First-principles data

With DFT-r2SCAN, we obtain for Mo2N3V in R32, No. 155 a polycrystalline P-wave velocity of 8.971 km s⁻¹, an aggregate shear-wave velocity V_S of 5.186 km s⁻¹ and an elastic Debye temperature θ_D of 806.2 K. Calculations on BiLaRb2S2Te2 in P2/m, No. 10 with DFT (LDA) yield an average volume per atom of 33.4 A^3/atom. Calculations on Al4GeO8 in C2/m, No. 12 with DFT-r2SCAN yield an average volume per atom of 9.9 A^3/atom. Measurements on NbO (Pm-3m) find a volume of 12.44 Å³/atom (diffraction). With optB88-vdW, we obtain for NbO in Pm-3m, No. 221 an average volume per atom of 12.6 A^3/atom. Calculations on Sr2O5I in C2 with DFT-HSE06 yield an average volume per atom of 18.4 A^3/atom. With HSE06+D3(BJ), we obtain for TaOI3 in C2/m a calculated E_gap of 1.78 eV. With DFT (LDA), we obtain for HfZr3SeTe7 in Pm a N(E) within ~0.4 eV of E_F of 0.305 states/eV per atom. With MACE-MPA-0 (machine-learned potential), we obtain for Cu2LaO6Y in R32, No. 155 (remark: doubtful: the cell and its end members may not have kept one structure) a ΔH_mix relative to LaCuO3 (R-3c) and YCuO3 (R-3c) of 3.079 meV/atom. Calculations on GaAl3P2Bi2 in R3m (-0.75% biaxial strain in the (0001) plane) with MACE-MPA-0 (machine-learned potential) yield a total energy per atom referenced to zero strain of 0.842 meV/atom and a direction-averaged in-plane stress σ_ip (positive for tension) of -0.682 GPa. Calculations on CdNa2SnTe4 in I-4, No. 82 with DFT-PBEsol yield an average volume per atom of 37.3 A^3/atom. With DFT-HSE06, we obtain for Li8Po3Te in Pm-3m a highest zone-center phonon frequency of the computed cell of 384.6 cm^-1 and a ΔH_mix relative to Li2Po (Fm-3m) and Li2Te (Fm-3m) of 1.499 meV/atom. With DFT-PBEsol, we obtain for Ga5IrTi3 in P-62m, No. 189 a min. optical phonon freq. at Γ (imag. as negative) of 108.5 cm^-1, a basal-plane resistivity due to electron-phonon scattering at room temperature of 109.8 μΩ-cm, a phonon-limited electrical resistivity ρ_c at room temperature of 77.97 μΩ-cm, a dimensionless electron–phonon coupling λ_el-ph of 0.508 and a mean free path of electrons at room temperature of 2.702 nm. Calculations on NbO6ScSn2 in Amm2, No. 38 with DFT-PBEsol yield a harmonic mean of the directional hole effective masses of 0.541 m₀, a G_H of 38.67 GPa, a Hill Young's modulus E_H of 102.8 GPa, a Poisson's ratio (Hill) of 0.330 and a polycrystalline P-wave velocity of 5.165 km s⁻¹. With r2SCAN+SOC, we obtain for GaSiTi in Cmcm, No. 63 (under biaxial strain of +2.4% in the (001) plane, other dimensions fixed) a calculated E_gap of 0.00 eV. With MS2, we obtain for ordered Mg0.5Zn0.5Se in Pmma, No. 51 a calculated E_gap of 2.03 eV. With DFT-r2SCAN, we obtain for LaNiO3 in Imma, No. 74 a N(E) within ~0.4 eV of E_F of 0.269 states/eV per atom. With DFT (LDA), we obtain for TaIr in P4/mmm a min. optical phonon freq. at Γ (imag. as negative) of 130.2 cm^-1. With MACE-MPA-0 (machine-learned potential), we obtain for CoHf2V3 in R-3m, No. 166 an incompressibility of 154 GPa. Calculations on CNVZr3 in Imm2, No. 44 (lattice parameters set to Ti3VCN values) with DFT-HSE06 yield a N(E) within ~0.2 eV of E_F of 0.337 states/eV per atom. Calculations on WMo3N4 in Cmm2 with DFT-PBEsol (remark: without LO-TO splitting) yield a highest-frequency Γ mode without LO–TO splitting of 585 cm^-1. Calculations on ordered InP0.4As0.6 in Cm, No. 8 (under 6 GPa pressure) with PET-OMAD-S (machine-learned potential) yield a min. optical phonon freq. at Γ (imag. as negative) of 38.33 cm^-1. With vdW-DF3-opt2, we obtain for NPY10 in P2/m, No. 10 a calculated E_gap of 0.00 eV. Calculations on La2TeS in R3m with r2SCAN+SOC yield a mean Fermi velocity ⟨v_F⟩ of 2.765 10⁵ m/s. With DFT-PBEsol, we obtain for B4MoNbTi2 in Amm2, No. 38 a N(E) within ~0.2 eV of E_F of 0.310 states/eV per atom, a G_H of 209.6 GPa, a Hill Young's modulus E_H of 496.9 GPa, a Poisson's ratio (Hill) of 0.185, a polycrystalline P-wave velocity of 9.121 km s⁻¹ and an aggregate shear-wave velocity V_S of 5.668 km s⁻¹. Calculations on Sn2PbSi in P-6m2 (on the lattice of Sn2GeSi) with DFT-r2SCAN yield a calculated E_gap of 0.00 eV. With evGW0@PBEsol, we obtain for O5PbTi2 in Pmmn, No. 59 a calculated lowest direct bandgap of 5.201 eV. Calculations on Au2CuMg3 in Cmmm, No. 65 with DFT-r2SCAN yield a ΔH_f of -0.43 eV per atom. With DFT-PBEsol, we obtain for Co3Si in P63/mmc, No. 194 (uniaxial strain ∥ [0001]: +2.4%, transverse dimensions constant) a min. optical phonon freq. at Γ (imag. as negative) of 55.38 cm^-1. Calculations on Ag3Ga in Pm-3m, No. 221 (under biaxial strain of +1.6% in the (111) plane, other dimensions fixed) with DFT (LDA) yield a N(E) within ~0.2 eV of E_F of 0.309 states/eV per atom, a mean Fermi velocity ⟨v_F⟩ of 11.39 10⁵ m/s, a total energy per atom referenced to zero strain of 6.697 meV/atom and a direction-averaged in-plane stress σ_ip (positive for tension) of 4.069 GPa. Calculations on RuRhAu2 in I-4m2 with DFT-HSE06 yield a N(E) within ~0.2 eV of E_F of 0.760 states/eV per atom and a mean Fermi velocity ⟨v_F⟩ of 3.275 10⁵ m/s. With DFT-HSE06, we obtain for LuSb2O4Cl in P4/mmm a calculated lowest direct bandgap of 2.452 eV. Calculations on BeTe3Zn2 in Cc, No. 9 with DFT-r2SCAN yield a static ε_r of 9.8.